Simulation summary

- L21 Ru₂TiGe: HSE06 calculated minimum direct band gap 0.93 eV
- PbMo₄Re₂Se₈ [P-1]: HSE06, on the structure from r2SCAN+rVV10, of the electrons alone, at long wavelengths birefringence Δn calculated with HSE06 0.163, index of refraction calculated with HSE06 3.726
- In2TiO5 [Pnma], (013) surface: r2SCAN surface energy per unit area 1.09 J/m²
- zirconium dibromide [P6₃/mmc], temperature: 600, bands: hse06, carriers: electrons, doping: 19: AMSET without the carriers' screening of phonons (r2SCAN's bands fitted to HSE06's, with spin-orbit coupling) electron mobility at 600 K (AMSET) 118 cm² V⁻¹ s⁻¹, second-best-axis μ_n at 600 K computed with AMSET 117 cm² V⁻¹ s⁻¹, ratio of POP to total scattering rate for electrons in the pristine crystal at T = 600 K 46 %, intrinsic electron–polar-phonon scattering rate at 600 K 9.8 per ps, AMSET carrier mobility at an n-type doping level of 10¹⁹ cm⁻³ and T = 600 K 52 cm² V⁻¹ s⁻¹, electrical conductivity σ calculated with AMSET for 10¹⁹ cm⁻³ electron doping at 600 K 83 S/cm
- Ti₅HgB₈ [Pmmm]: r2SCAN ρ(300 K) 25.0 micro-ohm cm
- NiAs-type platinum monobismuthide: r2SCAN+rVV10 bulk modulus 125 GPa
- sulvanite-type copper tantalum telluride, (1 0 0) slab, alternate slab termination: r2SCAN (remark: may be polar) surface energy per unit area 0.53 J/m²
- rubidium trimolybdate [C2/c]: r2SCAN shear modulus G 10 GPa, E-modulus 25 GPa
- Pb2TeS [Pmn21], (111) surface: r2SCAN surface energy per unit area 0.20 J/m²
- Ni₃Zn₄Ge₄ [P-43m]: r2SCAN formation energy -0.10 eV atom⁻¹
- boron monosulfide [R3m]: HSE06+D3 calculated minimum direct band gap 4.16 eV, ρ 2.71 g/cm^3, formation energy ΔE_cp relative to the most competing phases 7 meV atom⁻¹
- BaCdZnSb₂ [Pnma], temperature: 600, bands: hse06, carriers: electrons, doping: 19: phonons at Γ and the response to a field (r2SCAN+rVV10) static relative permittivity supplied to AMSET 26.5, effective polar optical phonon energy 14 meV
- BaNiO3 [P63cm], temperature: 300, mass of: Ba, mass: 40.0: Boltzmann equation in the hybrid HSE06, with Ba's mass set to 40 off-diagonal share of the phonon thermal conductivity at room temperature in an HSE06 BTE calculation with the mass of one atomic species changed 7.42 %, 4ph share of the total scattering rate of heat-carrying phonons at room temperature (HSE06 phonon BTE, mass substitution on one element) 8.2 %, median mean free path for heat conduction at room temperature from the phonon Boltzmann equation with HSE06 and a modified mass for one element 16.7 nm, a-axis phonon thermal conductivity κ_ph at room temperature from HSE06 Boltzmann transport with one element's mass artificially changed 2.86 W/(m·K), b-axis lattice thermal conductivity κ_lat at room temperature with mass substitution on one element (HSE06, phonon BTE) 2.86 W/(m·K), c-axis κ_L at room temperature (HSE06, phonon BTE, one element's mass modified) 29.23 W/(m·K)
- YSc₂P₂S [Immm]: PBEsol magnetization M 0.00 μB/atom
- TlSbAsO₆ [P312]: r2SCAN+rVV10 magnetization M 0.00 μB/atom
- Cu₂BeTiSe₄ [P-42m], temperature: 300: Boltzmann equation in PET-MAD, on a structure that the potential relaxed and DFT didn't MLIP-BTE ⟨κ_lat⟩ at room temperature 5.81 W/(m·K), κ_L along the highest-κ_L direction (BTE, MLIP, 300 K) 6.87 W/(m·K), lattice contribution to the thermal conductivity at room temperature, minimized over direction (Boltzmann equation, ML interatomic potential) 5.28 W/(m·K), κ_L,max/κ_L,min at room temperature (MLIP, BTE) 1.30, directionally averaged lattice thermal conductivity κ_L of the isotopically pure crystal at room temperature from the phonon BTE with an ML potential 5.95 W/(m·K), average phonon linewidth-to-frequency ratio at room temperature from the Boltzmann transport equation with a machine-learned interatomic potential 1.42 %
- KCo₂As₂ [I4/mmm]: r2SCAN shear modulus G 36 GPa, E-modulus 88 GPa
- ScTiN₂ [R-3m]: r2SCAN smallest principal plasma frequency ħω_p 5.62 eV, ratio of the second-largest to the largest principal plasma energy 1, solar absorptivity of a planar surface 46 %, luminous transmittance in daylight (10 nm film) 70 %, plasmonic quality factor −ε_1/ε_2 at 633 nm 0.10, optical reflectivity at a wavelength of 633 nm 25 %
- La₁₀Se₉S₁₀ [P-4]: r2SCAN atomic volume 25.0 Å³ per atom
- SiBCP [P3m1]: r2SCAN ρ 3.02 g/cm^3, formation energy ΔE_cp relative to the most competing phases 136 meV atom⁻¹, cohesive energy E_c 5.72 eV atom⁻¹
- Pb₇Bi₄Te₁₁Se₂ [C2/m]: r2SCAN+rVV10 formation energy -0.40 eV atom⁻¹
- MgGa₂SiAs₄ [Pmn2₁], (1 0 0) slab: r2SCAN+rVV10 surface energy per unit area 0.76 J/m²
- MnBe₃ [Pm-3m], (1 1 0) slab: PBEsol surface energy per unit area 3.07 J/m²
- lanthanum scandate [I4/mcm]: r2SCAN atomic volume 13.2 Å³ per atom; vs measured: LaScO3 (Pnma): volume = 13.31 Å³/atom (diffraction)